Simulation summary

Formula & Space group & Case & expt. & Theory & Remark & Result \\
\hline
Mg$_2$Ga$_2$Se$_5$ & P-3m1, no. 164 & - & - & r2SCAN+D4 & - & calculated band gap 0.93 eV \\
α′-CoFe & - & - & ordered moment = 3 μB (CuZn type, for Fe, ordered state) & DFT (LDA) & - & density of states within about 0.2 eV of the Fermi level 0.931 states/eV per atom; mean Fermi velocity 3.220 10⁵ m/s; spin polarisation near the Fermi level -66.12 %; largest spin moment on one atom 2.578 μB \\
VRu3 & Pm-3m & - & - & DFT-HSE06 & - & elastic constant C44 207.4 GPa; Poisson's ratio (Hill average) 0.279; longitudinal speed of sound in a polycrystal 6.989 km/s; transverse speed of sound in a polycrystal 3.868 km/s; elastic Debye temperature 543.1 K \\
Sc$_2$AsSe & P4/mmm, no. 123 & - & - & DFT (LDA) & - & density of states within about 0.2 eV of the Fermi level 0.382 states/eV per atom; mean Fermi velocity 6.368 10⁵ m/s; shear modulus (Hill average) 62.76 GPa; Young's modulus (Hill average) 155.7 GPa; elastic constant C11 177.2 GPa; elastic constant C12 93.44 GPa \\
MgZn$_5$S$_3$Se$_3$ & P3m1, no. 156 & - & - & PBEsol+D3 & - & hole mass (harmonic mean over directions) 0.373 m_e \\
Nb$_3$Zn$_2$In & P4/mmm, no. 123 & on the lattice of Hf3Zn2In & - & DFT-PBEsol & without LO-TO splitting & highest zone-center phonon frequency 205 cm⁻¹ \\
CsKLa$_2$O$_4$ & P-6m2, no. 187 & - & - & DFT-PBEsol & - & formation energy -2.70 eV per atom \\
La$_2$InSi & Fm-3m, no. 225 & - & - & WC & doubtful: it includes the strain energy of another functional's geometry & formation energy -0.44 eV per atom \\
IrB (iridium monoboride) & Cmcm, no. 63 & on the lattice of NiB & - & DFT-r2SCAN & - & mean distance to the nearest neighbour 1.951 Å; mean distance from the Ir site to its 7 nearest neighbours 2.134 Å \\
SnGeSe4 & C2/m & -1.5% biaxial strain in the (100) plane & - & PET-OMAD-S+D3(BJ) (machine-learned potential) & - & volume 21.8 Å³ per atom \\
RuPtNiAl$_3$ & P4mm, no. 99 & - & - & SevenNet-l3i5 (machine-learned potential) & - & lowest optical phonon at the zone centre (negative if imaginary) 60.78 cm⁻¹ \\
Sn$_3$Ge$_2$Si$_3$ & P3m1, no. 156 & at 0.5 GPa & - & DFT-r2SCAN & - & volume 25.8 Å³ per atom \\
chalcopyrite silver gallium sulfide & - & +3% biaxial strain in the (110) plane, other dimensions held & unstrained AgGaS2 (I-42d): band gap = 2.73 eV & DD-r2SCANH & - & calculated smallest direct gap 2.415 eV \\
Pb₂Sn₂TeSSe₂ & Pm & - & - & DFT-HSE06 & - & calculated band gap 0.29 eV \\
W$_2$Nb$_5$ & R-3m, no. 166 & - & - & r2SCAN+SOC & - & density of states within about 0.2 eV of the Fermi level 1.041 states/eV per atom \\
Tl$_6$MoO$_{12}$ & R-3, no. 148 & - & - & PET-OMAD-S (machine-learned potential) & - & elastic constant C44 40.80 GPa; Poisson's ratio (Hill average) 0.372; longitudinal speed of sound in a polycrystal 4.232 km/s; transverse speed of sound in a polycrystal 1.908 km/s; elastic Debye temperature 268.6 K \\
BaCaAs$_{12}$ & Pm, no. 6 & - & - & DFT-PBEsol & - & elastic Debye temperature 131.7 K \\
SrAl2C2 & P-3m1 & - & - & PET-OMAD-S (machine-learned potential) & - & shear modulus (Hill average) 96.15 GPa; Young's modulus (Hill average) 225.4 GPa; elastic constant C11 244.2 GPa; elastic constant C12 51.20 GPa; elastic constant C13 50.89 GPa; elastic constant C33 236.4 GPa \\
Ga$_4$SnSb$_2$Te & I-42m, no. 121 & at 2 GPa & - & DFT-HSE06 & - & calculated smallest direct gap 0.937 eV \\
YScPt$_2$Sb$_2$ & P-4m2, no. 115 & - & - & rev-vdW-DF2 & doubtful: it includes the strain energy of another functional's geometry & energy of mixing from YPtSb and ScPtSb in the F-43m structure 10.42 meV/atom \\
La$_2$PtTe & R-3m, no. 166 & - & - & DFT-PBEsol & - & formation energy -1.30 eV per atom \\
SiC (silicon carbide) & Pnnm, no. 58 & - & SiC (R3m): volume = 10.36 Å³/atom (diffraction) & DFT (LDA) & - & volume 10.6 Å³ per atom \\
Na$_3$LiSe$_2$ & P-4m2, no. 115 & - & - & MACE-MPA-0 (machine-learned potential) & - & elastic constant C44 12.76 GPa; Poisson's ratio (Hill average) 0.269; longitudinal speed of sound in a polycrystal 4.238 km/s; transverse speed of sound in a polycrystal 2.383 km/s; elastic Debye temperature 270.1 K \\
BaCa$_2$MgO & P4/mmm, no. 123 & - & - & DFT-HSE06 & - & density of states within about 0.2 eV of the Fermi level 0.421 states/eV per atom; shear modulus (Hill average) 21.98 GPa; Young's modulus (Hill average) 54.24 GPa; elastic constant C11 55.47 GPa; elastic constant C12 35.61 GPa; elastic constant C13 15.99 GPa \\